| Formula | Space group | Case | Method | Theoretical direct band gap [eV] | experimental value |
|---|---|---|---|---|---|
| beta-Ge3N4 | P63/m | - | revPBE | 1.70 | - |
| Cs2AgBiCl6 double perovskite | Fm-3m | - | r2SCAN0 | 4.88 | - |
| malayaite (CaO5SiSn) | - | - | vdW-DF2 | 2.93 | - |
| orthorhombic perovskite InLaO3 | - | r2SCAN-optimized structure | r2SCAN with spin-orbit coupling | 3.50 | - |
| bowieite (Rh2S3) | - | - | HSE06+D3 | 1.17 | band gap = 0.8 eV (300 K, thermal activation) |
| olivine-type GeMg2Se4 | - | - | DFT (PBE) | 1.52 | band gap = 2.02 eV (orthorhombic, single crystal) |
| CaO11Ta4 | P6322 | r2SCAN-optimized structure | QSGW | 6.76 | band gap = 4.5 eV (optical transmission) |
| alpha-TeO2 | P41212 | on the r2SCAN structure | QSGW | 5.63 | smallest direct gap = 3.79 eV (alpha-TeO2 (paratellurite), powder, diffuse reflectance spectroscopy) |
| AsCuPbS3 | Pmn21 | r2SCAN-optimized structure | DD-RSH-CAM with spin-orbit coupling | 1.50 | band gap = 1.33 eV (295 K) |
| K4Nb2S11 | Pca21 | - | r2SCAN-L | 1.52 | - |
| CsSbSe2 | P21/c | - | B3LYP | 2.40 | - |
| α-SSn | - | - | vdW-DF2 | 1.52 | smallest direct gap = 1.3 eV (orthorhombic, bulk) |
| rocksalt EuO | - | - | hybrid DFT (HSE06) | 0.35 | band gap = 1.1 eV (rocksalt) |
| B2 BrTl | - | cell and ions relaxed in r2SCAN+rVV10 | PBE0 | 3.09 | smallest direct gap = 3.05 eV (optical) |
| Li2EuGeS4 | I-42m | on the r2SCAN structure | hybrid DFT (HSE06) | 2.19 | - |
| In2Li2S6Si | Cc | - | vdW-DF2 | 1.72 | band gap = 3.61 eV (powder) |
| Nb4O15Sr5 | P-3c1 | - | B3LYP | 4.76 | optical gap = 4.04 eV (at an unstated temperature, from the onset of diffuse reflectance, on a powder) |
| As2Br3Cd4 | Pa-3 | cell and ions relaxed in r2SCAN+rVV10 | G₀W₀@r2SCAN | 2.13 | - |
| body-centered cubic Ag3O4P | - | - | DFT (r2SCAN) | 0.67 | - |
| iridarsenite (As2Ir) | P21/c | r2SCAN-optimized structure | HSE06 with spin-orbit coupling | 1.56 | - |
| InP2Se6Tl | P-1 | cell and ions relaxed in r2SCAN+rVV10 | an optimally tuned hybrid with spin-orbit coupling | 2.57 | - |
| orthorhombic Br2Pb | - | cell and ions relaxed in r2SCAN+rVV10 | HISS | 4.53 | optical gap = 3.97 eV (8 K, polarized reflectance) |
| KAg2SbS3 | P-1 | - | HSE06+D3 | 2.53 | - |
| B4C | Cm | r2SCAN-optimized structure | evGW0 | 4.47 | B4C (icosahedral, R-3m): band gap = 2.0 eV |